Calculated properties

- AlMgSe4Y (Imma), vanadium incorporated on the magnesium sublattice: r2SCAN+rVV10 with HSE06 band edges (remark: further charges may be stable) unpaired electrons (charge +2) 1, unpaired electrons (charge +1) 2, unpaired electrons (charge 0) 3
- (0 0 1) IS8Si2Tb3 surface (C2/c), Si termination above S: r2SCAN meta-GGA surface energy 0.55 J/m2
- HgS3Zn2 (Fdd2), Va_S (q = 0), site 16b at 0.02 0.42 0.62, S-rich: r2SCAN meta-GGA formation energy 1.87 eV
- Ba2SiP2 (P21/c), (011) surface, ending in Ba over BaP, from the bulk band edges: r2SCAN+rVV10 electron affinity 1.58 eV
- (1 0 0) Cu2Se2SiTe2Zn surface (C2), half a layer of Cu termination above Te, from the bulk band edges: HSE06 hybrid DFT electron affinity 3.61 eV
- β-N4Si3 (P63/m), O_N-O_N pair: PBE0 (remark: the host may rearrange around O_N–O_N(-2)) transition level above valence band (0/-2) 4.66 eV
- (1 1 1) CNb2 surface (Pbcn), Nb termination above Nb, Nb and 2 C: r2SCAN meta-GGA work function 3.46 eV
- GeI6Mn2 (P-31m): r2SCAN+U+rVV10 layer electron affinity 2.99 eV, layer net moment 10 μB per formula unit, layer thickness between outermost nuclei 3.38 Å, layer strain when freed 0.0 %, layer spacing in the crystal 6.86 Å, shortest contact between layers 4.18 Å
- BaCrO4 (Pnma), (001) surface, ending in O over O and Ba: r2SCAN meta-GGA surface energy 0.37 J/m2
- Cd5TeSe4 (P3m1), Te vacancy, site 1a at 0 0 0.92: r2SCAN+rVV10 with HSE06 band edges (remark: further charges may be stable) transition level above valence band (+2/0) 0.23 eV, transition level below conduction band (+2/0) 0.63 eV
- D019 WCo3 (P63/mmc), (10-10) surface, ending in 2 Co over WCo: r2SCAN meta-GGA outer atoms move out from slab middle (Co) -0.01 Å
- double perovskite Ba2MgO6W, K_Ba: r2SCAN with HSE06 band edges (remark: further charges may be stable) transition level above valence band (0/-1) 0.79 eV, transition level below conduction band (0/-1) 3.53 eV
- spinel Sn3N4 (Fd-3m), (211) surface, ending in half a plane of Sn2N4 over N, from the bulk band edges: r2SCAN meta-GGA ionization energy 6.28 eV; vs experiment: Sn3N4 (Fd-3m): ionisation energy = 5.9 eV (film)
- (1 0 0) B4MoPu surface (Pbam), B (out of PuMoB2) termination above B, PuMoB (out of PuMoB2) and B: r2SCAN meta-GGA surface energy 2.72 J/m2
- Al2B2CaO7 (R-3c), Si_Al: r2SCAN with HSE06 band edges transition level above valence band (+1/0) 5.05 eV, transition level below conduction band (+1/0) 1.54 eV
- Ag2RhCl6 (R-3): r2SCAN+rVV10 volume 22.1 Å³/atom